DFT results

When Co (Fm-3m) is measured, the C12 is 160 GPa (298 K), the C44 is 92 GPa (298 K) and the Poisson's ratio is 0.337 (β (fcc), 298 K). When Co (P63/mmc) is measured, the longitudinal speed of sound is 5.73 km/s (polycrystal) and the transverse speed of sound is 3.049 km/s (298 K). When Co (cubic close-packed (fcc), nanocrystalline, Fm-3m) is measured, the ordered moment is 1.8 μB (film, 21.6 nm, for Co, 300 K, SQUID magnetometry). Co in Fm-3m was studied in GGA-PBEsol, where its elastic constant C12 equals 194.9 GPa, its elastic constant C44 equals 164.1 GPa, its maximum spin magnetic moment on a single atom equals 1.584 Bohr magnetons, its polycrystalline Poisson's ratio ν (Hill average) equals 0.293, its longitudinal wave velocity of the polycrystalline aggregate equals 6.463 km/s and its polycrystalline transverse sound velocity equals 3.497 km/s.

In the lab, Ni (Fm-3m) shows a C12 of 150 GPa (10 MHz pulse-echo), a C44 of 124.7 GPa (cubic, single crystal, 298 K), an ordered moment of 0.6 μB (fcc, for Ni, 0 K, neutron diffraction), a Poisson's ratio of 0.31 (polycrystal, 295 K), a longitudinal speed of sound of 5.6 km/s (approximate) and a transverse speed of sound of 3078 m/s (293 K, unmagnetised, hard). Within LAK, Ni is found to have an elastic constant C12 of 156.8 GPa, an elastic constant C44 of 143.8 GPa, a maximum spin magnetic moment on a single atom of 0.829 Bohr magnetons, a polycrystalline Poisson's ratio ν (Hill average) of 0.275, a longitudinal wave velocity of the polycrystalline aggregate of 6.299 km/s and a polycrystalline transverse sound velocity of 3.509 km/s.

Experimentally, Fe (Im-3m) has a C12 of 141 GPa (α, bcc, single crystal, 298 K), a C44 of 112 GPa (bcc, extrapolated to 0 K), an ordered moment of 2.2 μB (for Fe, neutron scattering), a Poisson's ratio of 0.28 (α, bcc), a longitudinal speed of sound of 5957 m/s (293 K) and a transverse speed of sound of 3230 m/s (from measured elastic properties). Within r²SCAN, bcc Fe in Im-3m is found to have an elastic constant C12 of 159.3 GPa, an elastic constant C44 of 98.15 GPa, a maximum spin magnetic moment on a single atom of 2.710 Bohr magnetons, a polycrystalline Poisson's ratio ν (Hill average) of 0.341, a longitudinal wave velocity of the polycrystalline aggregate of 5.832 km/s and a polycrystalline transverse sound velocity of 2.863 km/s.